compound	space group	system	measured	functional	remark	volume [Å³/atom]
HfCrTiN3	Imm2	-	-	SevenNet-0 (machine-learned potential)	-	10
GaAl3N4	P-43m	-0.8% biaxial strain in the (001) plane	-	PET-OMat-S (machine-learned potential)	-	11
MnFe2Ni3	C2/m	uniaxial [100] strain of -1%	-	MEAM (force field)	-	11
ScSn3Si4	Pm-3m	-	-	PBE	-	22
TiSiO4	F-43m	at p = 4 GPa	-	WC	-	20
Nb3Co3GeSi2	P-6	-	-	SevenNet-l3i5 (machine-learned potential)	-	14
SbVTe4	Pmn21	-	-	PBE+D3(BJ)	-	26
Pt3Fe	P4/mmm	-	Pt3Fe (Pm-3m): volume 14.42 Å³/atom (diffraction)	MACE-MPA-0 (machine-learned potential)	-	15
B2 SnSb	-	-	SnSb (Fm-3m): volume 28.79 Å³/atom (diffraction)	vdW-DF-cx	-	27
NbTi5C2N2	C2	-	-	PBEsol	-	11
MnZnTe2	R-3m	uniaxial [0001] strain of +0.8%	-	CHGNet 0.3.0 (machine-learned potential)	-	25
rhombohedral In2O3	-	-	volume 12.61 Å³/atom (diffraction)	MACE-MPA-0 (machine-learned potential)	-	13
Al3As2Sb	P3m1	(10-10) in-plane biaxial strain of +1.5%	-	r²SCAN+rVV10	-	25
M'-YTaO4	P2/c	(100) in-plane biaxial strain of -3%	unstrained YTaO4 (P2/c): volume 12.25 Å³/atom (diffraction)	LDA	-	11
NbWSi4	Amm2	+0.75% biaxial strain in the (010) plane	-	PET-OMat-S (machine-learned potential)	-	15
MnTc2VO8	Cmcm	-	-	PBE+U	-	11
Li2AuF5	Cmcm	-	-	LDA	doubtful: it relaxed to a cell whose proportions differ from the given one's by over 8%	13
ZrTaTi2Ge2Si6	C2	-	-	PBEsol	-	15
GeSi2O6	C222	at p = 6 GPa	-	PBE+D3(BJ)	-	14
HgZnAl6	P4/mmm	+1.2% biaxial strain in the (110) plane	-	PBEsol	-	17
Ba6AgIn	P-6m2	at p = 1 GPa	-	MACE-MPA-0 (machine-learned potential)	-	42
Pt6PbSb	P4/mmm	+0.75% uniaxial strain along [110]	-	PET-OMat-S (machine-learned potential)	-	17
B2 NiMn	Pm-3m	at p = 10 GPa	NiMn (P4/mmm) at ambient pressure: volume 11.89 Å³/atom (diffraction)	PBE	-	12
RbScNb2O6	I-42m	-	-	PBE	-	13
Sn3Se2Te	P-3m1	-	-	PBE	-	29
CdHgSTe	Pmm2	(001) in-plane biaxial strain of +1%	-	PBE	-	31
Pd3AlPb2Br2	Imm2	at p = 4.5 GPa	-	rev-vdW-DF2	-	22
Cd2Ti2P3Cl3	C2/m	at 6 GPa	-	PBE+D3(BJ)	-	18
FePtPdNi	Pmmm	(010) in-plane biaxial strain of -3%	-	PBEsol	-	13
Cd4CuGaO6	P2/m	-	-	MACE-MPA-0 (machine-learned potential)	-	13
Zr2N	P42/mnm	-	-	PBEsol	-	16
TaMoN2	P-6	uniaxial [11-20] strain of +2%	-	PBEsol	-	11